Simulation summary

Formula & Space group & Case & Functional & Remark & Result & measured \\
\hline
columbite titanium dioxide & - & - & hybrid DFT (HSE06) & - & calculated largest energy gap near the Fermi level 4.239 eV; calculated ε(lowest unoccupied) − ε(highest occupied) 4.239 eV & TiO2 (Pbcn): band gap = 3.18 eV (powder, nanostructure, valence-loss EELS and UV-VIS diffuse reflectance) \\
(11-20)-oriented UCu₂P₂ surface & P-3m1 & thickness t = 5.8 Å & DFT (r2SCAN) & doubtful: the cell isn't fully relaxed & vacuum work function 3.90 eV & - \\
Sn₃GeS₄Se₄ & - & neutral selenium vacancy (V_Se) (site 1 of 4) in a sheet, 36-atom cell, μi = μi(pure element) & SCAN+rVV10 & doubtful: it includes the strain energy of another functional's geometry & defect formation enthalpy ΔHf 1.10 eV & - \\
TaMoSe₄ & Cm & - & rVV10 & - & density of states within about 0.4 eV of the Fermi energy 0.351 states/eV per atom & - \\
(100)-oriented ScHfSn surface & P4/nmm & thickness t = 10.5 Å & hybrid DFT (HSE06) & doubtful: it includes the strain energy of another functional's geometry & surface energy γ 1.70 J m-2 & - \\
Ca₃Au₉Sn₂ & C2/m & - & DFT (PBEsol) & doubtful: it relaxed to a cell whose proportions differ from the given one's by over 8%; without LO-TO splitting & highest-frequency Γ mode without LO–TO splitting 176 cm⁻¹ & - \\
(110)-oriented L10 PdCd surface & - & thickness t = 8.5 Å & PET-OMat-S (machine-learned potential) & - & surface energy γ 0.93 J m-2 & - \\
Tl₂ZnSnSe₄ & I-42m & bismuth dopant on a zinc site (Bi_Zn), site fraction 1/4 & PET-OMat-S (machine-learned potential) & - & energy of substitution 1.29 eV & - \\
Hf₂SSe₃ & - & antimony dopant on a selenium site (Sb_Se) (site 1 of 3) in a sheet, site fraction 1/18 & DFT (r2SCAN) & - & calculated largest energy gap near the Fermi level 0.591 eV; calculated ε(lowest unoccupied) − ε(highest occupied) 0.000 eV & - \\
Sc₄Au₂CuGa & R-3m & tin dopant on a gallium site (Sn_Ga), site fraction 1/4 & hybrid DFT (HSE06) & - & density of states within about 0.4 eV of the Fermi energy 0.496 states/eV per atom & - \\
(100)-oriented SrAg₂SbAs surface & P4/nmm & thickness t = 11.5 Å & hybrid DFT (HSE06) & - & vacuum work function 4.28 eV & - \\
BaOsCoO₆ & P312 & - & DFT (PBEsol) & doubtful: the gap is so narrow that the bands may be inverted & me* 2.62 m_e & - \\
Fe2Te & P-3m1 & - & DFT (LDA) & without LO-TO splitting & highest-frequency Γ mode without LO–TO splitting 327 cm⁻¹ & - \\
La₄SnAsS₂ & P2/m & silicon dopant on an arsenic site (Si_As), site fraction 1/4 & DFT (r2SCAN) & - & cell parameter a 7.505 Å; b-axis length 4.377 Å; lattice parameter c 7.604 Å; average of the 6 shortest interatomic distances from the doping site 3.066 Å; change in average atomic volume 0.303 % & - \\
FePd6Al & P4/mmm & neutral Pd-on-Al antisite, 32-atom cell, from the pure elements & MACE-MPA-0 (machine-learned potential) & - & defect formation enthalpy ΔHf 2.36 eV & - \\
Hg₄SSe₂Te & Pmm2 & arsenic dopant on a selenium site (As_Se), site fraction 1/8 & hybrid DFT (HSE06) & - & calculated ε(lowest unoccupied) − ε(highest occupied) 0.000 eV & - \\
RuInI₆ & C2 & - & MACE-MPA-0+D3(BJ) (machine-learned potential) & - & E_f -0.65 eV per atom & - \\
full-Heusler FeCo₂Ga & - & iridium dopant on a cobalt site (Ir_Co), site fraction 1/16 & DFT (PBEsol) & - & density of states within about 0.4 eV of the Fermi energy 0.517 states/eV per atom; spin polarization near the Fermi level -15.84 %; cell spin magnetic moment 39.92 Bohr magnetons; largest local magnetic moment (spin contribution) 2.797 Bohr magnetons & - \\
PbCdOCl₂ & P2₁/c & - & MACE-MPA-0 (machine-learned potential) & - & atomic volume 24.3 Å³ per atom & - \\
ZrPd₂Sb & P6₃/mmc & neutral zirconium vacancy (V_Zr), 32 atoms per supercell & r2SCAN-L & - & density of states within about 0.4 eV of the Fermi energy 0.585 states/eV per atom & - \\
Cs₂AgNbSe₄ & C2/c & antimony dopant on a selenium site (Sb_Se), site fraction 1/16 & DD-r2SCANH & - & calculated largest energy gap near the Fermi level 1.889 eV; calculated ε(lowest unoccupied) − ε(highest occupied) 1.889 eV; cell spin magnetic moment 1 Bohr magnetons; largest local magnetic moment (spin contribution) 0.486 Bohr magnetons & - \\
(10-10)-oriented SrAgCu₂Sb₂ surface & P-3m1 & thickness t = 7.6 Å & DFT (PBEsol) & - & density of states within about 0.2 eV of the Fermi energy 0.414 states/eV per atom & - \\
(11-20)-oriented Hf₂C surface & R-3m & thickness t = 6.5 Å & DFT (r2SCAN) & - & vacuum work function 3.35 eV & - \\
NbMoSe4 & - & neutral Mo vacancy in a sheet, 36-atom cell & rMS-RPBEl & - & density of states within about 0.4 eV of the Fermi energy 0.508 states/eV per atom & - \\